First-principles data

Formula & Symmetry & System & expt. & Theory & Remark & Result \\
\hline
CuHfO3 & R3c & - & - & r²SCAN & - & formation energy per atom -2.4 eV per atom \\
Y₂RuNiZn & #44 & (001) in-plane biaxial strain of +1% & - & HSE06 & - & average DOS within approximately ±0.2 eV of the Fermi level 0.469 states/eV per atom; energy relative to the unstrained structure 2.079 meV/atom; ⟨σ_∥⟩ (tension positive) 1.575 GPa \\
W₂O₂I₃Br₅ & #1 & - & - & LDA & doubtful: it includes the strain energy of another functional's geometry & formation energy per atom -1.2 eV per atom \\
ScAlN₂ & #115 & - & - & PET-OMat-S+D3(BJ) (machine-learned potential) & - & cell volume per atom 12 Å3/atom \\
wurtzite MgTe & P63mc & +3% biaxial strain in the (0001) plane & unstrained MgTe (P63mc): volume = 32.42 Å³/atom (diffraction) & LDA & - & cell volume per atom 34 Å3/atom \\
NbVC & #122 & - & - & r²SCAN & - & D_calc 6.793 g/cm³; average nearest-neighbor distance 2.046 Å; lattice parameter along the a axis 7.024 Å; cell parameter along the c axis 6.179 Å; mean Nb-site bond distance (CN = 3) 2.153 Å \\
KPbIrH₆ & #156 & - & - & r²SCAN & - & static dielectric constant ε_0 22 \\
TiNbAlC & #187 & - & - & r²SCAN & - & lattice parameter along the a axis 3.067 Å; cell parameter along the c axis 13.89 Å; D_calc 5.274 g/cm³; average nearest-neighbor distance 2.316 Å; closest interatomic contact involving aluminum 2.871 Å \\
BaLaAgS₃ & #63 & uniaxial strain ε = -1.5% along [001] & - & MACE-MPA-0 (machine-learned potential) & - & lowest optical-branch frequency at the BZ center (negative for an imaginary mode) 43.22 cm⁻¹ \\
Sc₂NiAs & #38 & - & - & r²SCAN & - & formation energy per atom -1.0 eV per atom \\
Zr₄RhGe & #97 & - & - & r²SCAN & doubtful & ħω_p,ab 1.756 eV \\
Ca₂HfTaSb₄ & #10 & - & - & PBEsol & without LO-TO splitting & highest optical phonon frequency at Γ 212 cm⁻¹ \\
ScLi₂Sb & #123 & - & - & PBEsol & - & average DOS within approximately ±0.2 eV of the Fermi level 0.351 states/eV per atom; Fermi velocity averaged over the Fermi surface 3.964 10⁵ m/s; isotropic shear modulus μ (Hill approximation) 38.43 GPa; Hill-averaged Young's modulus 90.32 GPa; C11 107.8 GPa; C12 53.12 GPa \\
GeSi5 & I-4m2 & - & - & PBEsol & - & formation energy per atom 0.0 eV per atom \\
A15 Cr₃Ge & - & (001) plane strained biaxially by -3%, remaining dimensions unchanged & - & PBEsol & - & average DOS within approximately ±0.2 eV of the Fermi level 0.689 states/eV per atom; energy relative to the unstrained structure 43.83 meV/atom; ⟨σ_∥⟩ (tension positive) -21.85 GPa \\
AuAlS₂ & #84 & - & - & MN15-L & - & CBM effective mass 0.64 m_0 \\
AgMnInS3 & P1 & - & - & PET-OMat-S (machine-learned potential) & - & formation energy per atom -0.5 eV per atom \\
VRuAgAu & #47 & - & - & PBEsol & - & cell volume per atom 15 Å3/atom \\
AlGaP₂O₈ & #8 & - & - & PBEsol & - & formation energy per atom -2.1 eV per atom \\
CaSr₅As₄ & #164 & - & - & LAK & - & reciprocal of the direction-averaged inverse hole effective mass 0.448 m_0 \\
Sc₃GaO & #47 & - & - & r²SCAN & - & formation energy per atom -1.6 eV per atom \\
K₅AgO₂Te & #123 & - & - & HSE06 & - & reciprocal of the direction-averaged inverse hole effective mass 1.483 m_0 \\
KLiCdO₂ & #156 & - & - & TM & - & CBM effective mass 0.29 m_0 \\
stannite-type Cu₂ZnSiTe₄ & - & (100) in-plane biaxial strain of -1.2% & - & r²SCAN & - & lowest optical-branch frequency at the BZ center (negative for an imaginary mode) 55.51 cm⁻¹ \\